r2SCAN gives Ge2SiC(11-20) surface (#156) (film thickness 8.7 Å) an ionization potential of 4.64 eV.

r2SCAN gives Pb4CdTe5(110) surface (#87) (film thickness 21.2 Å) an ionization potential of 4.67 eV.

Experimentally, bulk BaCd2As2 (P-3m1) has a band gap of 0.73 eV (powder, photoluminescence). HSE06 gives the (10-11) surface of CaAl2Si2-type BaCd2As2 (P-3m1) (10.6 Å film) a theoretical E_g of 1.25 eV.

PW91 gives the neutral Ti_Hf defect in Ti3HfCN3 (#160) (supercell of 32 atoms) a density of states N(E) averaged over approximately E_F ± 0.4 eV of 0.376 states/eV per atom.

PBE predicts that CuGaI4 (#82) has a theoretical maximum bandgap in the neighbourhood of the Fermi energy of 1.701 eV and a theoretical HOMO-LUMO gap of 1.701 eV.

PBEsol predicts that PdNiGe2(010) surface (#11) (film thickness 3.5 Å) (remark: doubtful) has a density of states N(E) averaged over approximately E_F ± 0.2 eV of 0.657 states/eV per atom.

PET-MAD-S 1.6 (machine-learned potential) gives the Ga_Ge defect in hafnium germanate (#65) (1 in every 4 substituted) a ΔE_sub of 1.01 eV.

PBEsol predicts that Li3Ag(110) surface (#225) (film thickness 4.5 Å) (remark: doubtful) has a density of states N(E) averaged over approximately E_F ± 0.2 eV of 0.403 states/eV per atom.

PBEsol predicts that L12 TiNi3 (#221) has a density of states N(E) averaged over approximately E_F ± 0.2 eV of 0.492 states/eV per atom and a Fermi velocity averaged over the Fermi surface of 1.906 10⁵ m/s.

PBEsol gives ZrVTe3S5 (#1) a mean interatomic distance between sulfur and its 3 nearest neighbouring atoms of 2.509 angstrom.

PET-OMat-S (machine-learned potential) gives TiCuAl3 (#156) an elastic stiffness coefficient c44 of 44.09 GPa, a Poisson's ratio from the Hill-averaged bulk and shear moduli of 0.282, a polycrystalline longitudinal sound velocity of 6.300 km s⁻¹, a polycrystalline shear wave velocity of 3.468 km s⁻¹ and an elastic-constant Debye temperature T_D of 450.7 K.

LAK gives a neutral O vacancy (next to 1 Nb and 2 Ru) in RuNbO4 (Cmmm) (24-atom cell, from the pure elements) (remark: doubtful: it includes the strain energy of another functional's geometry) an E_f of 4.19 eV.

PBEsol predicts that PbSn3O8 (#65) has a theoretical minimum vertical band gap of 0.177 eV.

PBEsol gives the neutral V_Ta defect (site 2 of 2) in LiAgTa2O6 (#146) (40-atom supercell, referenced to the pure elements) an E_f of 13.17 eV.

PBE+D3(BJ) predicts that HfSSe (#156) has a CBM effective mass of 0.50 m_e.

MACE-MPA-0 (machine-learned potential) predicts that the Sc_Y defect in yttrium monoaluminate (#74) (1 in every 8 substituted) has a ΔE_sub of 0.70 eV.

LDA predicts that Ti2Ag(001) surface (#139) (film thickness 17.8 Å) has a density of states N(E) averaged over approximately E_F ± 0.2 eV of 1.289 states/eV per atom.

PBE+D3(BJ) gives Sr6SnPbO2 (#225) a highest Γ-point phonon frequency of the simulation cell of 331.3 cm^-1 and an E_mix (ref. Sr3PbO and Sr3SnO, both Pm-3m) of 0.267 meV atom⁻¹.

Experimentally, MoAl5 (P6322) has a volume of 15.43 Å³/atom (diffraction). PET-OMat-S (machine-learned potential) gives MoAl5 (#182) a mean atomic volume of 15.4 Å3/atom.

PBE gives ordered Hg0.5Cd0.5Se(11-20) surface (#156) (film thickness 4.4 Å) a theoretical E_g of 1.71 eV.

PBEsol predicts that a (100) film of InBi (about 10 Å thick, with Sb for the outermost Bi) has an E_vac − E_F of 4.16 eV.

PBEsol predicts that ordered HgS0.5Se0.5(11-20) surface (#156) (film thickness 6.4 Å) has a theoretical E_g of 1.20 eV.

revPBE predicts that CoNiIn2 (P4/mmm) has a density of states N(E) averaged over approximately E_F ± 0.4 eV of 0.581 states/eV per atom, a spin polarization near the Fermi level of -13.87 % and a largest single-site spin moment (m_max) of 0.747 μB.

HSE06 predicts that K2Na4MnCl8 (I4/mmm) has a theoretical E_g of 4.87 eV.

LDA gives Ge substituting for Ga (site 1 of 3) in AlGaAs2 (Cm) (11.1% Ge) a theoretical maximum bandgap in the neighbourhood of the Fermi energy of 0.355 eV and a theoretical HOMO-LUMO gap of 0.000 eV.

PBE+D3(BJ) gives the neutral V_N defect in β-zirconium chloronitride (supercell of 24 atoms) a mean outward relaxation of the nearest neighbours around the defect of 0.024 angstrom and a max. displacement of host atoms of 0.107 angstrom.

PBEsol predicts that InBiGaAlSb4(100) surface (#82) (film thickness 15.9 Å) (remark: doubtful: the cell's symmetry or starting geometry may have kept it from a lower structure) has an ionization potential of 4.52 eV.

rev-vdW-DF2 gives the Bi_Si defect in B20 nickel monosilicide (#198) (25% Bi doping) a density of states N(E) averaged over approximately E_F ± 0.4 eV of 0.458 states/eV per atom.

PBEsol predicts that the (001) surface of SrPtIn2 (Cmcm) (3.9 Å film) has an E_vac − E_F of 3.72 eV.

PBE predicts that Tl3ClBr2 (P-6m2) (under -2.4% of biaxial strain in the (0001) plane (on the ordered crystal's own axes)) has an a-axis length of 4.476 angstrom and a cell length c of 12.51 angstrom.

AM05 gives ordered GaAs0.8Sb0.2(11-20) surface (#160) (film thickness 4.1 Å) an E_vac − E_CBM of 3.53 eV.

PBE predicts that Sb substituting for Mg in MgTe (F-43m) (3.7% Sb) has a net μ_spin per cell of 0.997 μB and a largest single-site spin moment (m_max) of 0.222 μB.